Within SevenNet-l3i5 (machine-learned potential), Ge4STe3 (Pm) is found to have a cell volume per atom of 27 Å3/atom.
Within DFT-PBE, Mo3Fe3AlGe (Pm) is found to have a magnetic moment of 0.8 μB/atom.
TiAl₃N₄ (P4̄3m, No. 215) was studied in DFT-r2SCAN, where its electronic DOS in a window of about ±0.2 eV centered on the Fermi energy equals 0.487 states/eV per atom and its highest spin moment of any atom equals 0.556 Bohr magnetons.
Within DFT-PBE, PbTiO3 (Pm-3m) is found to have a hole effective mass mh* harmonically averaged over directions of 0.446 m0.
Sc₅In₂N₇ (C2/m, No. 12) (C2/m order with 33% unlike pairs) was studied in PBE0, where its calculated bandgap equals 2.4 eV.
Within GW (G₀W₀@PBE), rutile TiO₂ (P4₂/mnm, No. 136) (+1.5% uniaxial strain along [110]) is found to have a calculated smallest direct gap of 3.257 eV. Experiment gives unstrained TiO2 (rutile, P42/mnm) a smallest direct gap of 3.2 eV.
HfTeF2 (P4/mmm) (-2% biaxial strain in the (001) plane) was studied in PET-MAD-S 1.6 (machine-learned potential), where its strain energy equals 14.71 meV/atom and its average in-plane stress (tensile positive) equals -5.158 GPa.
Within DFT-PBE, TiNbO4 (Cmmm) is found to have a volumetric mass density of 4.994 g/cm3, an average nearest-neighbor distance of 2.005 Å, a lattice parameter a of 6.683 Å, a length of lattice vector b of 6.822 Å, a c-axis lattice parameter of 2.987 Å and an average Nb-site bond length (6 nearest neighbors) of 2.038 Å.
Within DFT-r2SCAN, cubic elpasolite Rb₂KVF₆ is found to have a magnetic moment of 0.2 μB/atom.
Within DFT-PBE, FeCoNi2 (F-43m) is found to have a magnetic moment of 1.4 μB/atom.
NiAuSi4 (P4/mmm) (at 6 GPa) was studied in DFT-PBE, where its calculated bandgap equals 0.0 eV.
Within EAM (force field), PtNi₂ (P2/m, No. 10) (+0.5% biaxial strain in the (001) plane) is found to have a strain energy of 0.603 meV/atom and an average in-plane stress (tensile positive) of 1.592 GPa.
Within DFT-PBE, HgMgSeTe (Pmm2, No. 25) is found to have a volumetric mass density of 5.598 g/cm3, an average nearest-neighbor distance of 2.699 Å, a lattice parameter a of 4.518 Å, a length of lattice vector b of 4.522 Å, a c-axis lattice parameter of 6.264 Å and an average Mg-site bond length (4 nearest neighbors) of 2.710 Å.
KYTi₂O₆ (P4/mmm, No. 123) was studied in DFT-PBEsol (remark: doubtful), where its electron band mass equals 0.55 m0.
WRe (Cmmm, No. 65) (-2% biaxial strain in the (100) plane) was studied in EAM (force field), where its strain energy equals 18.12 meV/atom and its average in-plane stress (tensile positive) equals -9.714 GPa.
GaAlS₃ (R3̄, No. 148) was studied in MACE-MPA-0 (machine-learned potential), where its single-crystal elastic constant C44 equals 16.26 GPa, its νH equals 0.382, its polycrystalline longitudinal sound velocity equals 5.821 km/s, its shear sound speed (polycrystalline) equals 2.544 km/s and its Debye temperature from elastic constants equals 324.7 K.
Cd₂HgF₆ (C2/m, No. 12) was studied in DFT (LDA), where its ΔHf equals -2.3 eV atom⁻¹.
Within DFT-PBEsol, In6GaP5As2 (I4mm) is found to have a ΔHf of 0.0 eV atom⁻¹.
Within PET-OMat-S (machine-learned potential), Ti₂NiCu (P4/mmm, No. 123) is found to have a cell volume per atom of 14 Å3/atom.
Within DFT-PBE, alpha-GeTe (+2.4% uniaxial strain along [0001], other dimensions held) (remark: without LO-TO splitting) is found to have a highest Γ-point phonon frequency of 165 cm^-1. In the lab, unstrained GeTe (rhombohedral, R3m) shows a highest zone-centre phonon of 140 cm⁻¹ (A1 mode, Raman).
Within PET-OMat-S (machine-learned potential), Ti₃MoN₄ (Cmmm, No. 65) is found to have a bulk elastic modulus of 287 GPa.
WMoN2 (P63/mmc) was studied in optB88-vdW, where its ΔHf equals -0.5 eV atom⁻¹.
Within DFT-PBEsol, MnSe (R-3m) (+2% biaxial strain in the (11-20) plane) is found to have a magnetic moment of 0.0 μB/atom.
Within DFT-PBE, ZrPtAs₂Cl₂ (P2/m, No. 10) (at 1.5 GPa) is found to have an electronic DOS in a window of about ±0.2 eV centered on the Fermi energy of 0.372 states/eV per atom.
Within PBE+U, Ba3FeV2O9 (P63/mmc) is found to have a cell volume per atom of 14 Å3/atom.
Cs2PdF6 (Fm-3m) (+1% uniaxial strain along [111]) was studied in PET-OMAD-S (machine-learned potential), where its cell volume per atom equals 20 Å3/atom. In experiments on unstrained Cs2PdF6 (Fm-3m), the volume is 20.25 Å³/atom (diffraction).
CuAlNBr (R3m, No. 160) was studied in PBE+D3(BJ), where its lattice parameter a equals 3.461 Å, its c-axis lattice parameter equals 19.11 Å, its volumetric mass density equals 4.634 g/cm3 and its average nearest-neighbor distance equals 2.050 Å.
WMoS₂Se₂ (P6̄m2, No. 187) (at 8 GPa) was studied in LDA (VWN), where its calculated bandgap equals 0.4 eV. Measurements on WMoS2Se2 (alloy, P63/mmc) find an optical gap of 1.74 eV (nanostructure, UV-Vis absorbance).
Pb₄S₂SeTe (Pm, No. 6) was studied in r2SCAN+rVV10, where its volumetric mass density equals 7.676 g/cm3, its average nearest-neighbor distance equals 2.888 Å, its lattice parameter a equals 4.375 Å, its length of lattice vector b equals 4.335 Å, its c-axis lattice parameter equals 12.54 Å and its lattice angle β of the conventional cell equals 90.19 deg.
CrCoCuPb (F-43m) was studied in MACE-MPA-0 (machine-learned potential), where its ΔHf equals 0.5 eV atom⁻¹.
Within MACE-MPA-0 (machine-learned potential), ZrTi₃CrN₅ (I4mm, No. 107) is found to have a lowest q = 0 optical phonon frequency ν_opt (minus sign if imaginary) of 99.09 cm^-1.
Within PET-OMAD-S+D3(BJ) (machine-learned potential), Hg₄GeS₆ (Cc, No. 9) (-0.75% biaxial strain in the (001) plane) is found to have a cell volume per atom of 22 Å3/atom.